{"formula": "MoVSe4", "sg": "Cmmm", "xc": "DFT-PBE", "V/N [Å3/atom]": 21.2}
{"formula": "Lu3ZrTe4", "sg": "Pm-3m", "xc": "DFT-PBE", "V/N [Å3/atom]": 27.1}
{"formula": "wurtzite GaN", "case": "(0001) in-plane biaxial strain of -0.75%", "xc": "GW (G0W0 from PBE)", "theoretical energy gap [eV]": 2.97, "observed": "unstrained GaN (hexagonal, P63mc): band gap 3.44 eV (298 K)"}
{"formula": "wurtzite BAs", "sg": "P63mc", "xc": "DFT-PBEsol", "cell length a [Å]": 3.361, "lattice constant c [Å]": 5.565, "crystal density [g/cm³]": 5.229, "average distance from each atom to its closest neighbor [Å]": 2.063, "minimum first-shell distance around B [Å]": 2.063, "maximum distance from B to its first-shell neighbors [Å]": 2.082, "observed": "BAs (zincblende, F-43m): density 5.22 g/cm³ (300 K)"}
{"formula": "PbZnSSe", "sg": "P3m1", "xc": "PET-MAD-S 1.6 (machine-learned potential)", "formation energy from the elements [eV atom⁻¹]": -0.63}
{"formula": "Ga2Al2SbAs3", "sg": "Fmm2", "case": "applied [001]–[010] shear of +3.6%", "xc": "HSE06@PBE", "theoretical E_g (direct) [eV]": 1.247}
{"formula": "LaVO3", "sg": "Pm-3m", "case": "fixed NdVO3 cell", "xc": "hybrid DFT (HSE06)", "remark": "doubtful", "magnetic moment [μB per atom]": 0.40}
{"formula": "GaAlAs2", "sg": "P3m1", "case": "(0001) in-plane biaxial strain of +1%", "xc": "DFT-PBEsol", "lowest zone-center optical phonon frequency (negative if imaginary) [cm⁻¹]": 60.36}
{"formula": "CaIn2", "sg": "P63/mmc", "xc": "DFT (r2SCAN)", "D(E) averaged from about 0.4 eV below to about 0.4 eV above E_F [states/eV per atom]": 0.140}
{"formula": "MgHgZnS3", "sg": "P3m1", "xc": "HSE03", "theoretical energy gap [eV]": 0.66}
{"formula": "RhCoAl2", "sg": "Fm-3m", "xc": "DFT (r2SCAN)", "remark": "without LO-TO splitting", "highest Γ-point phonon frequency [cm⁻¹]": 351}
{"formula": "InGa3AlAs5", "sg": "Imm2", "case": "Imm2-ordered, unlike-pair fraction 20%", "xc": "DFT (LDA)", "remark": "doubtful: it includes the strain energy of another functional's geometry", "total energy with respect to the Imm2 configuration with 40% unlike-atom pairs [meV/atom]": -2.199}
{"formula": "GaIn3O6", "sg": "R3", "xc": "MACE-MPA-0 (machine-learned potential)", "V/N [Å3/atom]": 12.3}
{"formula": "LiI", "sg": "P63mc", "case": "(0001) in-plane biaxial strain of -2.25%", "xc": "HSE03", "theoretical E_g (direct) [eV]": 5.262, "observed": "LiI (P63mc): optical gap 6.12 eV (film, exciton spectrum)"}
{"formula": "In2Ga2SeTe3", "sg": "Fmm2", "case": "+3% biaxial strain in the (100) plane", "xc": "DFT (r2SCAN)", "hole effective mass (harmonic mean over directions) [mₑ]": 0.433, "energy difference ΔE with respect to the unstrained lattice [meV/atom]": 5.160, "average in-plane normal stress (+ tensile, − compressive) [GPa]": 0.885}
{"formula": "Cu2ClBr", "sg": "P3m1", "xc": "GFN1-xTB (tight binding)", "V/N [Å3/atom]": 22.6}
{"formula": "Sn3HfF10", "sg": "Pmmm", "case": "at 3 GPa", "xc": "PBE0@PBE", "theoretical energy gap [eV]": 4.00}
{"formula": "FeTeSe", "sg": "Pmn21", "case": "-1.5% axial strain in the [010] direction", "xc": "DFT-PBEsol", "V/N [Å3/atom]": 18.0}
{"formula": "CsCl-type CsI", "sg": "Pm-3m", "xc": "DFT (r2SCAN)", "cell length a [Å]": 4.614, "crystal density [g/cm³]": 4.393, "average distance from each atom to its closest neighbor [Å]": 3.996, "observed": "a = 4.57 Å (298 K), density 4.51 g/cm³ (298 K, unactivated)"}
{"formula": "Pb3SnS4", "sg": "P4/mmm", "xc": "SevenNet-0 (machine-learned potential)", "V/N [Å3/atom]": 26.6}
{"formula": "cubic HfO2", "xc": "LAK", "Hill-averaged Poisson ratio": 0.305, "longitudinal acoustic velocity (polycrystalline average) [km s⁻¹]": 6.305, "aggregate shear-wave velocity V_S [km s⁻¹]": 3.337, "elastic-constant Debye temperature T_D [K]": 501.2, "observed": "HfO2 (P21/c): Debye temperature 484 K (polycrystal, from elastic constants, from sonic-resonance elastic moduli); HfO2 (phase not stated): Poisson's ratio 0.25 (bulk value)"}
{"formula": "Hf2ZrVSe8", "sg": "P-3m1", "xc": "PBE+D3(BJ)", "D(E) averaged from about 0.4 eV below to about 0.4 eV above E_F [states/eV per atom]": 0.324, "DOS spin polarization near E_F [%]": 52.38, "maximum site-projected spin moment [μB]": 1.232}
{"formula": "HfTiN2", "sg": "P-6m2", "xc": "DFT-PBEsol", "K_0 [GPa]": 279}
{"formula": "WMoO6", "sg": "P4mm", "case": "(001) in-plane biaxial strain of +1%", "xc": "PET-OMAD-S (machine-learned potential)", "energy difference ΔE with respect to the unstrained lattice [meV/atom]": 3.465, "average in-plane normal stress (+ tensile, − compressive) [GPa]": 4.018}